{"formula": "AlInPSb", "sg": "P2221, #17", "case": "As_Sb defect, 12.5% As", "xc": "LC-ωPBE", "remark": "doubtful: differences from other cells or methods may come from unequal k-meshes, smearings or other settings", "calculated largest energy gap near the Fermi level [eV]": 5.268, "calculated gap between the highest occupied and lowest unoccupied levels [eV]": 5.268}
{"formula": "SnPb3S4", "sg": "Pmn21, #31", "xc": "vdW-DF-cx", "calculated largest energy gap near the Fermi level [eV]": 0.466, "calculated gap between the highest occupied and lowest unoccupied levels [eV]": 0.466}
{"formula": "Fr3TeSe", "sg": "P-6, #174", "case": "V_Se^{0} defect, 30-atom cell", "xc": "DD-r2SCANH", "calculated largest energy gap near the Fermi level [eV]": 2.806, "calculated gap between the highest occupied and lowest unoccupied levels [eV]": 2.806}
{"formula": "AsOF", "sg": "Cc, #9", "case": "Ni_As defect, 1 in 12", "xc": "HSEsol", "calculated largest energy gap near the Fermi level [eV]": 2.264, "calculated gap between the highest occupied and lowest unoccupied levels [eV]": 2.143, "cell spin magnetic moment [μB]": 3, "maximum atom-resolved spin moment [μB]": 2.075}
{"formula": "Al6NP4As", "sg": "Pm", "xc": "r²SCAN", "calculated largest energy gap near the Fermi level [eV]": 0.591, "calculated gap between the highest occupied and lowest unoccupied levels [eV]": 0.591}
{"formula": "CuBS2", "sg": "I-42d", "case": "Rh substituting for Cu, 1 in 8", "xc": "N12", "calculated largest energy gap near the Fermi level [eV]": 0.985, "calculated gap between the highest occupied and lowest unoccupied levels [eV]": 0.141, "measured": "undoped CuBS2 (I-42d): band gap 3.61 eV (powder, UV-Vis diffuse reflectance)"}
{"formula": "AsO2 (arsenic dioxide)", "case": "P_O defect (site 1 of 3) in a sheet, 1 in 16", "xc": "HSEsol", "remark": "doubtful", "calculated largest energy gap near the Fermi level [eV]": 2.217}
{"formula": "VMgO3", "sg": "Cmcm, #63", "case": "Si_Mg defect, 1 in 6", "xc": "r²SCAN", "calculated largest energy gap near the Fermi level [eV]": 2.038, "calculated gap between the highest occupied and lowest unoccupied levels [eV]": 0.000}
{"formula": "8H-ZnS", "sg": "P63mc", "case": "I substituting for S (site 4 of 4), 3.12% I", "xc": "PBEsol+D3(BJ)", "remark": "doubtful: the moment doesn't fit the electron count, so bands are partly filled on this k-mesh", "calculated largest energy gap near the Fermi level [eV]": 1.588, "calculated gap between the highest occupied and lowest unoccupied levels [eV]": 0.000, "measured": "undoped ZnS (8H, P63mc): band gap 3.83 eV"}
{"formula": "Ti3ZrSe8", "case": "Al_Ti defect in a sheet, 1 in 9", "xc": "HSE", "calculated largest energy gap near the Fermi level [eV]": 0.353, "calculated gap between the highest occupied and lowest unoccupied levels [eV]": 0.000}
{"formula": "GeSi13", "sg": "R3m", "xc": "GFN1-xTB (tight binding)", "calculated largest energy gap near the Fermi level [eV]": 0.534, "calculated gap between the highest occupied and lowest unoccupied levels [eV]": 0.534}
{"formula": "SrSi2-type barium disilicide", "case": "Lu_Ba defect, 1 in 8", "xc": "HSE", "calculated largest energy gap near the Fermi level [eV]": 0.402, "calculated gap between the highest occupied and lowest unoccupied levels [eV]": 0.000, "measured": "undoped BaSi2 (orthorhombic, BaSi2 type, Pnma): band gap 1.3 eV (300 K, indirect; one of two listed values)"}